Sb4Se3S3 in Pmc21 by HSE06 with spin–orbit coupling → intrinsic a-axis thermopower at 900 K -626 uV/K, S<sub>b</sub> (undoped, 900 K) -60 uV/K, undoped thermopower at 900 K with ∇T along c 29 uV/K
O<sub>7</sub>S<sub>2</sub>Zn<sub>2</sub> in P-1, #2, evaluated at temperature T = 300 K by r2SCAN → frequency at 50% cumulative lattice thermal conductivity 45 cm-1, frequency at 90% cumulative lattice thermal conductivity 209 cm-1
half-Heusler MgCuSb in F-43m by HSE06 with spin–orbit coupling → undoped electrical conductivity over relaxation time at room temperature 91 ×10¹⁸ per Ω m s, undoped electrical conductivity over relaxation time at 600 K 93 ×10¹⁸ per Ω m s, undoped electrical conductivity over relaxation time at 900 K 97 ×10¹⁸ per Ω m s
F<sub>6</sub>IrMg in R-3, #148 by r2SCAN → u<sub>rms</sub> of Mg along c at 298 K 0.088 Å, rms thermal displacement of Mg atoms normal to the c axis at 298 K 0.093 Å, u<sub>rms</sub> of Ir along c at 298 K 0.075 Å, rms thermal displacement of Ir atoms normal to the c axis at 298 K 0.078 Å, u<sub>rms</sub> of F along c at 298 K 0.116 Å, rms thermal displacement of F atoms normal to the c axis at 298 K 0.112 Å
Ba<sub>2</sub>FeO<sub>6</sub>U in Fm-3m, #225 by r²SCAN+U → E<sub>hull</sub> 0.0 meV/atom, ρ<sub>calc</sub> 7.50 g/cm^3
Gd<sub>4</sub>O<sub>12</sub>Zr<sub>3</sub> in P-1, #2 by r2SCAN → root-mean-square displacement of Gd along one axis at 298 K 0.063 Å, root-mean-square displacement of Zr along one axis at 298 K 0.061 Å, root-mean-square displacement of O along one axis at 298 K 0.078 Å
Ca2SnGeSe4 in P2/m by r²SCAN+rVV10 (remark: has imaginary modes; without LO-TO splitting) → highest optical phonon frequency at Γ 224 cm-1
Br<sub>4</sub>KTl in Pnna, #52 by r²SCAN+rVV10 → max. phonon frequency 210 cm-1, maximum longitudinal phonon frequency at the Gamma point 210 cm-1, phonon band center 91 cm-1, Debye temperature from the mean phonon frequency 174 K, maximum phonon gap 40 cm-1, zero-point energy correction 16.8 meV/atom
AsGaO<sub>4</sub> in I4<sub>1</sub>md, #109 by r2SCAN → V/N 10 A^3/atom [experiment: AsGaO4 (P3121): volume 13.61 Å³/atom (173 K, diffraction)]
half-Heusler PdSbY, evaluated at temperature T = 600 K by r2SCAN → 50% thermal conductivity accumulation frequency at 100 nm grain size 76 cm-1, 90% thermal conductivity accumulation frequency at 100 nm grain size 127 cm-1
Mg<sub>2</sub>O<sub>8</sub>Pt<sub>3</sub> in C2/m, #12, evaluated at temperature T = 600 K by r2SCAN → third- to second-order force ratio F<sub>3</sub>/F<sub>2</sub> in percent at classical thermal displacements 19, four-phonon scattering as a percentage of all scattering of heat-carrying phonons 8, Wigner coherence term as a percentage of total κ<sub>L</sub> 3
B2 RuTi by r2SCAN → ħω_p 4.7 eV, root-mean-square Fermi velocity 0.74 ×10⁶ m/s, ω<sub>log</sub> 27 meV, λ-weighted rms phonon frequency √⟨ω²⟩ 29 meV, product λ⟨ω²⟩ of electron-phonon coupling strength and mean-square phonon energy 110 meV², phonon energy at which the cumulative electron-phonon coupling λ(ω) reaches half its total 27 meV
B<sub>2</sub>BaSe<sub>6</sub> in Cmce, #64 by r2SCAN → mean phonon frequency ⟨ω⟩ for Ba atoms 54 cm-1, mean phonon frequency ⟨ω⟩ for B atoms 571 cm-1, mean phonon frequency ⟨ω⟩ for Se atoms 149 cm-1
Al<sub>4</sub>GeO<sub>8</sub> in C2/m, #12, evaluated at temperature T = 300 K by r2SCAN → median group velocity of heat-carrying phonons along the direction of highest thermal conductivity 3.8 km s⁻¹, median relaxation time of heat-carrying phonons along the highest-κ direction 6.9 ps
C<sub>7</sub>H<sub>9</sub>N<sub>2</sub>NaO<sub>6</sub> in P-1, #2, hole carriers by HSE06 with spin–orbit coupling → absolute Seebeck coefficient S(T = 300 K) at doping level N = 1e+18 cm⁻³ 701 uV/K, absolute Seebeck coefficient S(T = 300 K) at doping level N = 1e+19 cm⁻³ 503 uV/K, absolute Seebeck coefficient S(T = 300 K) at doping level N = 1e+20 cm⁻³ 303 uV/K, absolute Seebeck coefficient S(T = 300 K) at doping level N = 1e+21 cm⁻³ 93 uV/K
Ba2BiSbO6 in Fm-3m, holes by HSE06 with spin–orbit coupling → absolute Seebeck coefficient S(T = 900 K) at doping level N = 1e+18 cm⁻³ 719 uV/K, absolute Seebeck coefficient S(T = 900 K) at doping level N = 1e+19 cm⁻³ 520 uV/K, absolute Seebeck coefficient S(T = 900 K) at doping level N = 1e+20 cm⁻³ 322 uV/K, absolute Seebeck coefficient S(T = 900 K) at doping level N = 1e+21 cm⁻³ 128 uV/K
Ag<sub>3</sub>Ga<sub>2</sub>InSe<sub>6</sub> in I-4, #82, evaluated at temperature T = 300 K by r²SCAN+rVV10 → third- to second-order force ratio F<sub>3</sub>/F<sub>2</sub> in percent at classical thermal displacements 22, four-phonon scattering as a percentage of all scattering of heat-carrying phonons 33, Wigner coherence term as a percentage of total κ<sub>L</sub> 39
Al<sub>2</sub>GeTe in I-42d, #122, hole carriers by HSE06 with spin–orbit coupling → absolute Seebeck coefficient S(T = 900 K) at doping level N = 1e+18 cm⁻³ 654 uV/K, absolute Seebeck coefficient S(T = 900 K) at doping level N = 1e+19 cm⁻³ 457 uV/K, absolute Seebeck coefficient S(T = 900 K) at doping level N = 1e+20 cm⁻³ 270 uV/K, absolute Seebeck coefficient S(T = 900 K) at doping level N = 1e+21 cm⁻³ 117 uV/K
orthorhombic perovskite AlO<sub>3</sub>Sc by r2SCAN → mean phonon frequency ⟨ω⟩ for Sc atoms 279 cm-1, mean phonon frequency ⟨ω⟩ for Al atoms 433 cm-1, mean phonon frequency ⟨ω⟩ for O atoms 488 cm-1
F<sub>4</sub>LiO<sub>2</sub>Re in P-42<sub>1</sub>m, #113, hole carriers by HSE06 with spin–orbit coupling (remark: The holes are so heavy that they may hop rather than move in bands, which the calculation assumes) → absolute Seebeck coefficient S(T = 300 K) at doping level N = 1e+18 cm⁻³ 850 uV/K, absolute Seebeck coefficient S(T = 300 K) at doping level N = 1e+19 cm⁻³ 651 uV/K, absolute Seebeck coefficient S(T = 300 K) at doping level N = 1e+20 cm⁻³ 452 uV/K, absolute Seebeck coefficient S(T = 300 K) at doping level N = 1e+21 cm⁻³ 251 uV/K
BaGe4O9 in P321, at 300 K by r2SCAN → frequency at 50% cumulative lattice thermal conductivity 59 cm-1, frequency at 90% cumulative lattice thermal conductivity 280 cm-1
S<sub>3</sub>Se<sub>2</sub>Sr<sub>6</sub>Te in C2/m, #12 by r²SCAN+rVV10 → vibrational free energy at 50 K 25 meV/atom, vibrational free energy at 100 K 20 meV/atom, vibrational free energy at 200 K -3 meV/atom, vibrational free energy at 298 K -37 meV/atom, vibrational free energy at 600 K -185 meV/atom, vibrational free energy at 1000 K -441 meV/atom
CaS<sub>3</sub>Sn in R-3, #148, evaluated at temperature T = 300 K by r2SCAN → frequency at 50% cumulative lattice thermal conductivity 41 cm-1, frequency at 90% cumulative lattice thermal conductivity 130 cm-1
anatase HfO<sub>2</sub>, evaluated at temperature T = 300 K by r2SCAN → third- to second-order force ratio F<sub>3</sub>/F<sub>2</sub> in percent at classical thermal displacements 13, four-phonon scattering as a percentage of all scattering of heat-carrying phonons 8, Wigner coherence term as a percentage of total κ<sub>L</sub> 2
AgCuS in Cmcm, holes by HSE06 with spin–orbit coupling → absolute Seebeck coefficient S(T = 900 K) at doping level N = 1e+18 cm⁻³ 588 uV/K, absolute Seebeck coefficient S(T = 900 K) at doping level N = 1e+19 cm⁻³ 427 uV/K, absolute Seebeck coefficient S(T = 900 K) at doping level N = 1e+20 cm⁻³ 244 uV/K, absolute Seebeck coefficient S(T = 900 K) at doping level N = 1e+21 cm⁻³ 116 uV/K
CaP<sub>2</sub>S<sub>6</sub> in C2/c, #15 by r2SCAN → highest polar longitudinal optical phonon frequency 660 cm-1
ordered In<sub>0.25</sub>Al<sub>0.75</sub>Te in P6<sub>3</sub>mc, #186, free carriers (electrons) by HSE06 with spin–orbit coupling → absolute Seebeck coefficient S(T = 900 K) at doping level N = 1e+18 cm⁻³ -682 uV/K, absolute Seebeck coefficient S(T = 900 K) at doping level N = 1e+19 cm⁻³ -487 uV/K, absolute Seebeck coefficient S(T = 900 K) at doping level N = 1e+20 cm⁻³ -293 uV/K, absolute Seebeck coefficient S(T = 900 K) at doping level N = 1e+21 cm⁻³ -121 uV/K
CaAuSb in P63mc, holes by r²SCAN with spin–orbit coupling (remark: The undoped crystal's own electrons and holes change the coefficient by 10 μV/K or more up to 10²⁰ per cm³ at 300 K, up to 10²⁰ at 600 K and up to 10²⁰ at 900 K, and the second set's often at heavier doping and lower temperature too. Those values, of which some even have their sign reversed, hang on the overlap, and on giving electrons and holes the same relaxation time. r2SCAN can close a real gap) → absolute Seebeck coefficient S(T = 600 K) at doping level N = 1e+18 cm⁻³ -12 uV/K, absolute Seebeck coefficient S(T = 600 K) at doping level N = 1e+19 cm⁻³ -7 uV/K, absolute Seebeck coefficient S(T = 600 K) at doping level N = 1e+20 cm⁻³ 23 uV/K
BiCs<sub>3</sub>Se<sub>3</sub> in P2<sub>1</sub>3, #198, evaluated at temperature T = 300 K by r²SCAN+rVV10 → κ<sub>L</sub> 0.21 W m-1 K-1, isotope-pure lattice thermal conductivity (LTC) 0.22 W m-1 K-1, lattice contribution to the thermal conductivity with 100 nm grains 0.20 W m-1 K-1, lattice contribution to the thermal diffusivity 0.22 mm²/s, constant-volume volumetric heat capacity ρc_v 0.97 MJ/(m³ K), heat-capacity-weighted mean anharmonic linewidth relative to frequency (%) 5.9
Al<sub>2</sub>GaSb<sub>3</sub> in Cc, #9, free carriers (electrons) by HSE06 with spin–orbit coupling → absolute Seebeck coefficient S(T = 600 K) at doping level N = 1e+18 cm⁻³ -639 uV/K, absolute Seebeck coefficient S(T = 600 K) at doping level N = 1e+19 cm⁻³ -442 uV/K, absolute Seebeck coefficient S(T = 600 K) at doping level N = 1e+20 cm⁻³ -249 uV/K, absolute Seebeck coefficient S(T = 600 K) at doping level N = 1e+21 cm⁻³ -92 uV/K
Ca<sub>3</sub>MgO<sub>4</sub> in Pmmm, #47 by r2SCAN (remark: has imaginary modes; without LO-TO splitting) → highest optical phonon frequency at Γ 539 cm-1
Ca2SnO2S2 in C2/m, at 600 K by r2SCAN → third- to second-order force ratio F<sub>3</sub>/F<sub>2</sub> in percent at classical thermal displacements 25, four-phonon scattering as a percentage of all scattering of heat-carrying phonons 20, Wigner coherence term as a percentage of total κ<sub>L</sub> 18